Calculated properties

Formula & Symmetry & System & experiment & Theory & Remark & Result \\
\hline
α-cadmium indium selenide & - & neutral O in an interstitial position ($\mathrm{O_{i}}$), vs. pure elements, 28 atoms/cell & - & RPBE & doubtful: it includes the strain energy of another functional's geometry & formation enthalpy 0.11 eV \\
c-boron nitride & - & (110) slab, 6.4-Å-thick slab & - & MACE-MPA-0 (machine-learned potential) & - & surface energy 2.82 J/m^2 \\
orthorhombic Li$_{2}$GeO$_{3}$ (lithium metagermanate) & Cmc2$_{1}$ & - & a = 9.634, b = 5.481, c = 4.843 Å (diffraction, on the paper's own axes) & r²SCAN & - & a-axis lattice constant 9.583 Å; length of lattice vector b 5.449 Å; lattice constant c 4.852 Å \\
hcp metallic rhodium & - & (0001) slab, 10.8-Å-thick slab & - & MEAM (force field) & - & surface energy 2.53 J/m^2 \\
trigonal ordered Ta$_{0.5}$Nb$_{0.5}$Co$_{2}$ & P$\bar{3}$m1 & Zr at the Ta position ($\mathrm{Zr_{Ta}}$), 16.7% Zr-doped & - & PBE & - & N(E) within ~0.4 eV of E$_{F}$ 1.464 states/eV per atom; spin polarization near E$_{F}$ -10.19 %; total spin moment per cell 12.55 μ_B; maximum site-projected spin moment 0.878 μ_B \\
hexagonal AgLi & P6$_{3}$/mmc & (10$\bar{1}$0) slab, 7.6-Å-thick slab & - & PW91 & - & surface energy 0.77 J/m^2 \\
tetragonal CuNaSe & P4/nmm & (100) slab, 4.0-Å-thick slab & - & revPBE & doubtful: the gap is so narrow that the bands may be crossed or inverted & calculated min. direct gap 0.043 eV \\
monoclinic CrPS$_{4}$ (chromium thiophosphate) & C2/m & - & ordered moment = 2.8 μB (for Cr, give or take 0.1, at 3 K, by neutron diffraction, on a powder) & rev-vdW-DF2 & - & maximum site-projected spin moment 2.773 μ_B \\
TaNbN2 & P-6m2 & (11-20) surface, 5.9 Å film & - & PBE & - & N(E) within ~0.2 eV of E$_{F}$ 0.613 states/eV per atom \\
trigonal CHf$_{3}$N$_{2}$ & P$\bar{3}$m1 & - & - & PBE & - & N(E) within ~0.2 eV of E$_{F}$ 0.256 states/eV per atom \\
monoclinic Sb$_{2}$SeSn$_{2}$Te$_{4}$ & Cm & (010) slab, 6.1-Å-thick slab & - & PBE & - & electron affinity (EA) 3.74 eV \\
orthorhombic ordered HgS$_{0.25}$Te$_{0.75}$ & Pmm2 & neutral H in an interstitial position ($\mathrm{H_{i}}$), vs. pure elements, 32 atoms/cell & - & LDA & doubtful: it includes the strain energy of another functional's geometry & formation enthalpy 0.65 eV \\
rhombohedral ordered In$_{1.5}$Ga$_{0.5}$O$_{3}$ & R3 & - & - & MACE-MPA-0+D3(BJ) (machine-learned potential) & - & In$_{2}$O$_{3}$–Ga$_{2}$O$_{3}$ mixing energy (R$\bar{3}$c endmembers as reference) 19.74 meV per atom \\
rhombohedral Bi$_{2}$GeTe$_{4}$ & R3m & two-dimensional crystal, 1-layer slab & bulk Bi2GeTe4 (R-3m): band gap = 0.2 eV (0 K) & rVV10 & - & calculated E$_{g}$ 0.28 eV \\
B2 CdSr & - & Ba at the Sr position ($\mathrm{Ba_{Sr}}$), 1/16 substitution & - & PBEsol & - & substitutional energy 0.04 eV \\
trigonal IKMgNiO$_{6}$ & P312 & (11$\bar{2}$0) slab, 10.4-Å-thick slab & - & PBEsol & - & electron affinity (EA) 5.13 eV \\